Mg4Bi2O in I4/mmm, No. 139
functional: TPSSh
calculated minimum direct energy gap: 1.171 eV

InMgSb in R3m, No. 160
functional: PET-OMAD-S (machine-learned potential)
atomic volume: 26.8 Å³ per atom

BaCa5O6 in C2/m, No. 12
functional: MACE-MPA-0 (machine-learned potential)
enthalpy of formation: -2.94 eV/atom

Cu2In2Te3S in C2, +2.4% uniaxial strain along [001]
functional: r²SCAN
atomic volume: 28.0 Å³ per atom

HfZrSi2 in P4/mmm, +3% uniaxial strain along [100]
functional: SevenNet-l3i5 (machine-learned potential)
remark: without LO-TO splitting
top zone-centre optical mode: 374 1/cm

Al6TeO12 in R-3, No. 148
functional: SOGGA11
calculated E_g: 4.31 eV

LaPd3Ge in Imma
functional: GGA-PBEsol
compression modulus: 98 GPa

CrCu2 in I4/mmm, No. 139
functional: PBEsol+SOC
electronic density of states near the Fermi level (within about 0.4 eV): 0.658 states/eV per atom
largest single-site spin moment (m_max): 3.035 Bohr magnetons
highest atom-resolved orbital moment m_L in absolute value: 0.016 Bohr magnetons

HfMnPt2 in P4/mmm, No. 123
functional: WC
atomic volume: 15.5 Å³ per atom

manganese monogermanide in P6/mmm, No. 191
functional: AM05
electronic density of states near the Fermi level (within about 0.2 eV): 0.653 states/eV per atom
spin polarisation in the vicinity of the Fermi level: 8.99 %
largest single-site spin moment (m_max): 1.976 Bohr magnetons
observed: MnGe (B20 cubic, P213): ordered moment = 1.83 μB (for Mn, 10 K, neutron powder diffraction)

Mo2Cu3Ni3 in P-6m2
functional: PET-OMat-S (machine-learned potential)
enthalpy of formation: 0.21 eV/atom

BaNiPdP4 in I-4m2, No. 119, ε_[100] = -0.5%, uniaxial
functional: HSE
atomic volume: 18.5 Å³ per atom